Simulation summary

DFT-PBEsol gives MgSnN2 in R3m a crystallographic density Dx of 5.048 g cm⁻³, a mean nearest-neighbour (NN) spacing of 2.047 angstrom, a unit-cell edge length a of 3.405 angstrom, a unit-cell edge length c of 16.81 angstrom and an average first-shell bond length around the Sn site of 1.992 angstrom.
DFT-PBE gives CaPd2As2 in I4/mmm a ΔHf of -0.73 eV/atom.
DFT-r2SCAN predicts that Hf3VWC5 in #160 has a ΔHf of -0.78 eV/atom.
DFT-PBE predicts that Al3P2As in #119 has a lowest Γ-point phonon frequency excluding acoustic modes (imaginary reported as negative) of 106.8 1/cm, a mean clamped-ion dielectric constant of 8.577 and a zero-frequency electronic refractive index (directional average) of 2.929.
PET-OMat-S (machine-learned potential) gives ordered Hg0.5Zn0.5S in #156 a V/N of 23.4 Å³/atom.
SCAN predicts that Na2Si2Se5 in Cmcm (-1.5% biaxial strain in the (100) plane) has a calculated energy band gap of 2.77 eV.
In experiments on unstrained GaN (wurtzite, P63mc), the band gap is 3.4 eV (at Γ). DFT-PBE predicts that hexagonal gallium mononitride (biaxially strained by +1.5% in the (0001) plane) has a calculated Eg^dir of 1.512 eV.
DFT-r2SCAN predicts that HgZnSe2 in P3m1 (-1% biaxial strain in the (0001) plane) has a V/N of 25.8 Å³/atom.
LAK predicts that ordered Na0.5Li0.5Se in #156 (remark: doubtful: it includes the strain energy of another functional's geometry) has a ΔHf of -0.97 eV/atom.
r2SCAN+rVV10 predicts that SrCaCr2O5 in Pmmm (remark: not the ground state) has a DOS near EF (about ±0.2 eV) of 0.540 states/eV per atom, a spin polarization near the Fermi level of 85.46 % and a maximum local spin moment of 2.533 μ_B.
DFT-PBE gives Sn2GeSi7 in Cm a V/N of 23.4 Å³/atom.
DFT-r2SCAN gives PbSi2N4 in P21/m a calculated energy band gap of 1.28 eV.
MACE-MPA-0+D3(BJ) (machine-learned potential) gives δ-gallium monoselenide in #186 (biaxially strained by +1.5% in the (0001) plane) a strain energy of 3.616 meV/atom and an average in-plane stress (tensile positive) of 1.516 GPa.
DFT-PBEsol gives CoAg in P-6m2 (-3.6% uniaxial strain along [1-100]) a ⟨ε⊥⟩ of 1.365 %.
DFT-PBE predicts that Pb2HfTiO6 in #25 (remark: without LO-TO splitting) has a highest phonon wavenumber at q = 0 (without LO–TO splitting) of 702 1/cm.
When Fe (Im-3m) is measured, the volume is 11.73 Å³/atom (diffraction). DFT-PBEsol gives bcc elemental iron a V/N of 10.8 Å³/atom.
Experiment gives unstrained As (orthorhombic black-phosphorus type, Cmce) a highest zone-centre phonon of 257.9 cm⁻¹ (polarised Raman spectroscopy). PBE+D3(BJ) gives arsenic (As) in #64 (ε_[001] = -1.5%, uniaxial) (remark: without LO-TO splitting) a highest phonon wavenumber at q = 0 (without LO–TO splitting) of 250 1/cm.
PET-MAD-S 1.6 (machine-learned potential) gives Sn6GeC9 in #160 a ΔHf of 1.03 eV/atom.
DFT-PBEsol gives double perovskite Ba2CdWO6 a crystallographic density Dx of 7.641 g cm⁻³, a mean nearest-neighbour (NN) spacing of 2.161 angstrom, a unit-cell edge length a of 8.338 angstrom and an average Cd-site bond length (6 nearest neighbors) of 2.247 angstrom.
DFT-PBEsol predicts that Ge2ZrSnO6 in #160 has a unit-cell edge length a of 5.750 angstrom, a unit-cell edge length c of 14.64 angstrom, a crystallographic density Dx of 5.363 g cm⁻³, a mean nearest-neighbour (NN) spacing of 2.001 angstrom, a shortest Sn nearest-neighbour distance of 2.019 angstrom and a longest Sn bond length in the first coordination shell of 2.153 angstrom.
GFN1-xTB (tight binding) gives In5P4As in Imm2 (+3% uniaxial strain along [010], other dimensions held) a strain energy of 7.335 meV/atom and an applied uniaxial stress (σ > 0 for tension) of 2.870 GPa.
DFT-PBE gives In2NAs in #160 (remark: without LO-TO splitting) a highest phonon wavenumber at q = 0 (without LO–TO splitting) of 455 1/cm.
DFT-PBEsol gives Y3C2Br in #164 (biaxially strained by -0.75% in the (0001) plane) (remark: doubtful: the gap is so narrow that the bands may be crossed or inverted) a calculated Eg^dir of 0.101 eV.
DFT-PBE gives RuCoAl2 in #123 (pressurized to 6 GPa) a V/N of 12.3 Å³/atom.
DFT-PBE predicts that hafnium(IV) selenide (HfSe2) in #137 (pressurized to 2 GPa) has a V/N of 23.4 Å³/atom.
PBE+D3(BJ) predicts that TlGaSSe in P-6m2 (+2% uniaxial strain along [1-100]) has a V/N of 26.2 Å³/atom.
DFT (LDA) predicts that CdSnI4 in #12 has a bulk modulus of 18 GPa.
In experiments on Al2Se3 (Cc), the volume is 24.63 Å³/atom (diffraction). DFT-PBEsol gives dialuminum triselenide (Al2Se3) in #146 a V/N of 24.3 Å³/atom.
In the lab, RbCdBr3 (Pnma) shows a formation enthalpy of -1.507 eV per atom (by solution calorimetry). DFT-r2SCAN predicts that rubidium cadmium tribromide (RbCdBr3) in #194 has a ΔHf of -1.55 eV/atom.
DFT-PBE gives IrNiCu4Ga4 in #99 a DOS near EF (about ±0.2 eV) of 0.421 states/eV per atom.
GFN1-xTB (tight binding) predicts that In5ScN6 in P31m has a V/N of 14.6 Å³/atom.
DFT-PBEsol predicts that rocksalt scandium(III) nitride (+2.4% biaxial strain in (001), no Poisson relaxation) has a lowest Γ-point phonon frequency excluding acoustic modes (imaginary reported as negative) of 226.7 1/cm.